Calculated properties

Task: estimate the PBE0@PBE result for Al$_4$GaYN$_6$ in Cm (under biaxial strain of +1% in the (001) plane).
Answer: calculated energy gap 4.6 eV

Q: What does HSE06@PBE give for Mg2Cd2Se3Te in Cm?
A: The calculated energy gap is 1.7 eV.

Task: estimate the HSE06@PBE result for a sheet of WMoO6 (+2.4% uniaxial strain along a shortest lattice vector, other dimensions held).
Answer: calculated energy gap 2.7 eV

Q: What does r²SCAN give for SnPdCuAu in P3m1?
A: The calculated energy gap is 0.0 eV.

Task: estimate the PBEsol result for marcasite-type iron diphosphide ((001)-plane biaxial strain: +4.5%, cell clamped out of plane).
Answer: calculated energy gap 0.2 eV
Measurements on unstrained FeP2 (Pnnm) find a band gap of 0.37 eV.

Task: estimate the PBE result for ordered Ga$_{0.5}$Al$_{0.5}$P$_{0.25}$As$_{0.75}$ in P$\bar{4}$m2.
Answer: calculated energy gap 1.0 eV

Task: estimate the PBE result for InYN$_2$ in R$\bar{3}$m.
Answer: calculated energy gap 1.4 eV

Task: estimate the HSE06@PBE result for TlInZr2O6 in Amm2.
Answer: calculated energy gap 1.8 eV

Task: estimate the GFN1-xTB (tight binding) result for W$_3$TaS$_2$Se$_6$ in Pm (-0.75% [001] uniaxial strain).
Answer: calculated energy gap 0.0 eV

Task: estimate the GW (G₀W₀@PBE) result for 4H-carborundum in P6$_3$mc.
Answer: calculated energy gap 3.1 eV
Experiment gives SiC (P63mc) a band gap of 3.2 eV (4H, 298 K).

Q: What does PBE+D3(BJ) give for ordered InSbSe$_{0.5}$Te$_{2.5}$ in R3m (using the Bi$_2$Sb$_2$SeTe$_5$ cell parameters) (remark: doubtful: the gap is so narrow that the bands may be crossed or inverted)?
A: The calculated energy gap is 0.1 eV.

Task: estimate the HSE06@PBE result for ordered CsBaCl$_{2.5}$Br$_{0.5}$ in Cmmm.
Answer: calculated energy gap 5.7 eV

Q: What does r²SCAN give for Zr$_2$Ge$_2$SO in P4mm?
A: The calculated energy gap is 0.0 eV.

Q: What does HSE06@PBE give for CdGe2Br6 in P-3m1?
A: The calculated energy gap is 3.0 eV.

Q: What does rev-vdW-DF2 give for Pt3SeS5 in P3m1 (remark: doubtful: the gap is so narrow that the bands may be crossed or inverted)?
A: The calculated energy gap is 0.0 eV.

Task: estimate the LDA result for Sn2Ge5Si5 in P1 (+1.5% shear strain between [010] and [001]).
Answer: calculated energy gap 0.0 eV

Q: What does PBEsol give for NbZrCN in P4/mmm (under biaxial strain of +3.6% in the (001) plane)?
A: The calculated energy gap is 0.0 eV.

Task: estimate the r²SCAN+D3(BJ) result for SnZnO2 in P4/nmm.
Answer: calculated energy gap 1.5 eV

Q: What does PBE+D3(BJ) give for ordered WS$_{1.5}$Te$_{0.5}$ in P3m1 (ordered P3m1 structure with 20% unlike-atom pairs)?
A: The calculated energy gap is 0.5 eV.

Task: estimate the GW (G₀W₀@LDA) result for B1 potassium iodide (uniaxially strained by -1.5% along [110], zero transverse strain).
Answer: calculated energy gap 6.1 eV
When unstrained KI (rocksalt, Fm-3m) is measured, the band gap is 6.0 eV.

Q: What does HSE06+D3(BJ) give for GeHfO$_4$ in P$\bar{3}$m1 (ordered P3m1 structure with 38% unlike-atom pairs)?
A: The calculated energy gap is 4.2 eV.

Task: estimate the HSE06@PBE result for chalcopyrite ZnSiAs2 in I-42d (-3% biaxial strain in the (100) plane).
Answer: calculated energy gap 1.5 eV
When unstrained ZnSiAs2 (chalcopyrite, I-42d) is measured, the band gap is 1.74 eV (298 K, pseudodirect).

Q: What does HSE06@PBE give for Ge$_3$N$_2$O$_3$ in Cmc2$_1$?
A: The calculated energy gap is 2.8 eV.

Task: estimate the HSEsol result for InSb in Pa-3.
Answer: calculated energy gap 0.0 eV
As measured, InSb (sphalerite, F-43m) has a band gap of 0.17 eV (300 K, direct).